| Formula | Space group | Case | Functional | Remark | Highest phonon wavenumber at q = 0 (without LO–TO splitting) [cm^-1] | observed |
|---|---|---|---|---|---|---|
| RbBrF2 | P63/mmc, no. 194 | +2% (0001) biaxial strain | SevenNet-0 (machine-learned potential) | without LO-TO splitting | 421 | - |
| AlAuSe2 | P42/m, no. 84 | - | vdW-DF2 | without LO-TO splitting | 389 | - |
| A15 SnNb3 | - | uniaxially strained by +2% along [111] | MACE-MPA-0 (machine-learned potential) | without LO-TO splitting | 143 | - |
| MgGaAlSeSTe2 | P1 | - | PBEsol | without LO-TO splitting | 399 | - |
| SrNi2Si2N | I4/mmm | +1% uniaxial strain along [100] | MACE-MPA-0 (machine-learned potential) | without LO-TO splitting | 701 | - |
| Rh2TaB4 | Immm, no. 71 | uniaxially strained by -1.5% along [001] | PBEsol | without LO-TO splitting | 782 | - |
| AlSb | P63/mmc, no. 194 | +2% (0001) biaxial strain | PBEsol | without LO-TO splitting | 304 | unstrained AlSb (F-43m): highest zone-centre phonon = 319 cm⁻¹ (infrared reststrahlen reflectivity) |
| Mg5SSe4 | I4/mmm | -1.5% biaxial strain in the (001) plane | r²SCAN | without LO-TO splitting | 315 | - |
| Pt2YLa | Amm2, no. 38 | under biaxial strain of +1.6% in the (001) plane, other dimensions fixed | HSE06 | without LO-TO splitting | 146 | - |
| SnTaNbO6 | Cm | +1% biaxial strain in the (001) plane, other dimensions held | PBEsol | without LO-TO splitting | 808 | - |
| Al3Pt4W | P4/mmm, no. 123 | - | EAM (force field) | doubtful: it relaxed to a cell whose proportions differ from the given one's by over 8%; without LO-TO splitting | 296 | - |
| ordered Ge0.8Sn0.2S0.2Se0.8 | R3m, no. 160 | uniaxially strained by +2.25% along [1-100] | PBEsol | without LO-TO splitting | 229 | - |
| RbICl2 | R-3m, no. 166 | - | PBEsol | without LO-TO splitting | 262 | - |
| In4PAsSb2 | R3m | - | PBEsol | without LO-TO splitting | 291 | - |
| Ni4Mn3Co | P4/mmm, no. 123 | uniaxially strained by +1.6% along [110] | MEAM (force field) | not the ground state; without LO-TO splitting | 289 | - |
| ordered Cs0.5Rb0.5Br | R-3m, no. 166 | - | r²SCAN | without LO-TO splitting | 85 | - |
| AuAsTe4 | C2/m | at 1.5 GPa | PET-OMat-S (machine-learned potential) | without LO-TO splitting | 145 | - |
| SrCaSb | I4/mmm | at 6 GPa | MACE-MPA-0+D3(BJ) (machine-learned potential) | without LO-TO splitting | 247 | - |
| Li2BaSnTe2Se2 | Fmm2 | - | PET-OMat-S (machine-learned potential) | without LO-TO splitting | 326 | - |
| BiAu3Te4 | C2/m, no. 12 | - | PBEsol | without LO-TO splitting | 164 | - |
| SrVO2 | R-3m | on the lattice of CaVO2 | CHGNet 0.3.0 (machine-learned potential) | without LO-TO splitting | 448 | - |
| La2O3 | R-3c, no. 167 | - | PBEsol | without LO-TO splitting | 508 | La2O3 (P-3m1): highest zone-centre phonon = 408 cm⁻¹ (single crystal, Raman spectroscopy) |
| ordered MgGe0.5Si0.5N2 | I-4, no. 82 | - | PET-OMat-S (machine-learned potential) | without LO-TO splitting | 789 | - |
| InGa3P4 | P3m1 | -3.6% biaxial strain in the (10-10) plane, other dimensions held | r²SCAN | without LO-TO splitting | 423 | - |
| AlIn3N3Sb | R3m, no. 160 | - | MACE-MPA-0 (machine-learned potential) | without LO-TO splitting | 539 | - |
| CdMg3S2Te2 | Pm | -1.5% biaxial strain in the (001) plane | r²SCAN | without LO-TO splitting | 353 | - |
| In3BO3 | P63/m | - | MACE-MPA-0+D3(BJ) (machine-learned potential) | doubtful: it relaxed to a cell whose proportions differ from the given one's by over 8%; without LO-TO splitting | 1099 | - |
| LaLuV2O8 | I-4m2 | on the lattice of LuInV2O8 | CHGNet 0.3.0 (machine-learned potential) | without LO-TO splitting | 924 | - |
| WZnBa2O6 | Fm-3m, no. 225 | +2.4% (110) biaxial strain | r²SCAN | without LO-TO splitting | 790 | unstrained WZnBa2O6 (Fm-3m): highest zone-centre phonon = 822 cm⁻¹ (powder, Raman) |
| ordered Al1.5Ga0.5SbBi | Fmm2, no. 42 | uniaxially strained by -2% along [010] | HSE06 | without LO-TO splitting | 328 | - |
| Zn2CdSe3 | P3m1, no. 156 | 3 GPa | Stillinger-Weber (force field) | without LO-TO splitting | 340 | - |
| NiRh2CoLa2 | C2/m, no. 12 | uniaxially strained by +1.6% along [010] | MACE-MPA-0 (machine-learned potential) | without LO-TO splitting | 205 | - |